MACE-MPA-0 (machine-learned potential) run on GeZrO4 [No. 59] (remark: doubtful: it relaxed to a cell whose proportions differ from the given one's by over 8%; without LO-TO splitting) finished: maximum zone-center phonon frequency (no LO-TO splitting) = 693 1/cm; vs measured: GeZrO4 (I41/a): highest zone-centre phonon 802 cm⁻¹ (powder, Raman spectroscopy)
SevenNet-l3i5 (machine-learned potential) run on Mo3NbO8 [No. 21] (remark: without LO-TO splitting) finished: maximum zone-center phonon frequency (no LO-TO splitting) = 670 1/cm
PET-MAD-S 1.6 (machine-learned potential) run on Pb2SbBr [No. 156] (remark: without LO-TO splitting) finished: maximum zone-center phonon frequency (no LO-TO splitting) = 126 1/cm
DFT-PBEsol run on Sn2SSe [P4/mmm], on the lattice of Cd2SSe (remark: without LO-TO splitting) finished: maximum zone-center phonon frequency (no LO-TO splitting) = 190 1/cm
SevenNet-0 (machine-learned potential) run on ZnIn4SnN6 [Cm] (remark: without LO-TO splitting) finished: maximum zone-center phonon frequency (no LO-TO splitting) = 562 1/cm
revPBE run on Al2NP [No. 160], (0001) in-plane biaxial strain of +0.75% (remark: without LO-TO splitting) finished: maximum zone-center phonon frequency (no LO-TO splitting) = 623 1/cm
PET-OMat-S (machine-learned potential) run on NiPtW2 [No. 47], ε_biax = +1.5% in the (001) plane, all other strains zero (remark: without LO-TO splitting) finished: maximum zone-center phonon frequency (no LO-TO splitting) = 209 1/cm
DFT-PBE run on carborundum [No. 25] (remark: without LO-TO splitting) finished: maximum zone-center phonon frequency (no LO-TO splitting) = 898 1/cm; vs measured: SiC (3-layer polytype, F-43m): highest zone-centre phonon 795 cm⁻¹ (Raman)
PET-OMat-S+D3(BJ) (machine-learned potential) run on Al2Ga2BP5 [No. 160] (remark: without LO-TO splitting) finished: maximum zone-center phonon frequency (no LO-TO splitting) = 711 1/cm
PET-OMat-S (machine-learned potential) run on FeMn [No. 123], ε_biax = -4.5% in the (100) plane, all other strains zero (remark: without LO-TO splitting) finished: maximum zone-center phonon frequency (no LO-TO splitting) = 280 1/cm
DFT-PBE run on rhombohedral barium titanium oxide (remark: without LO-TO splitting) finished: maximum zone-center phonon frequency (no LO-TO splitting) = 539 1/cm; vs measured: highest zone-centre phonon 522 cm⁻¹ (single crystal, Raman scattering)
PET-OMat-S (machine-learned potential) run on quaternary Heusler GaCoFeCr (remark: without LO-TO splitting) finished: maximum zone-center phonon frequency (no LO-TO splitting) = 261 1/cm
DFT-PBEsol run on monoclinic nickel diphosphide, ε_biax = +1.6% in the (100) plane, all other strains zero (remark: without LO-TO splitting) finished: maximum zone-center phonon frequency (no LO-TO splitting) = 431 1/cm
DFT (LDA) run on GaScY2N4 [No. 166], with the lattice vectors of Y2ScInN4 (remark: without LO-TO splitting) finished: maximum zone-center phonon frequency (no LO-TO splitting) = 572 1/cm
DFT-PBE run on AuSiAs [No. 216], with the lattice vectors of NiSiAs (remark: without LO-TO splitting) finished: maximum zone-center phonon frequency (no LO-TO splitting) = 296 1/cm
MACE-MPA-0+D3(BJ) (machine-learned potential) run on Al2Ga6NP7 [No. 6] (remark: without LO-TO splitting) finished: maximum zone-center phonon frequency (no LO-TO splitting) = 486 1/cm
SevenNet-0 (machine-learned potential) run on ordered Mg0.125Hg0.875O [No. 156] (remark: without LO-TO splitting) finished: maximum zone-center phonon frequency (no LO-TO splitting) = 509 1/cm
PET-MAD-S 1.6 (machine-learned potential) run on Ge5C3 [No. 215] (remark: without LO-TO splitting) finished: maximum zone-center phonon frequency (no LO-TO splitting) = 609 1/cm
PBE+D3(BJ) run on HfSSe [P3m1], -1.2% biaxial strain in the (0001) plane (remark: without LO-TO splitting) finished: maximum zone-center phonon frequency (no LO-TO splitting) = 312 1/cm
Tersoff (force field) run on ordered Ge0.25Si0.75 [No. 160] (remark: without LO-TO splitting) finished: maximum zone-center phonon frequency (no LO-TO splitting) = 518 1/cm; vs measured: Ge0.25Si0.75 (diamond-type random alloy, Fd-3m): highest zone-centre phonon 502 cm⁻¹ (film, 300 K, Raman scattering)
PET-MAD-S 1.6 (machine-learned potential) run on dirubidium trisulfide [No. 36] (remark: without LO-TO splitting) finished: maximum zone-center phonon frequency (no LO-TO splitting) = 460 1/cm
DFT-PBEsol run on antifluorite Mg2Ge [Fm-3m] (remark: without LO-TO splitting) finished: maximum zone-center phonon frequency (no LO-TO splitting) = 254 1/cm
DFT (r2SCAN) run on BaAg2ZrTe4 [Cmm2], +3% uniaxial strain along [100] (remark: without LO-TO splitting) finished: maximum zone-center phonon frequency (no LO-TO splitting) = 231 1/cm
WC run on MgHg2Se2Te [No. 71] (remark: without LO-TO splitting) finished: maximum zone-center phonon frequency (no LO-TO splitting) = 226 1/cm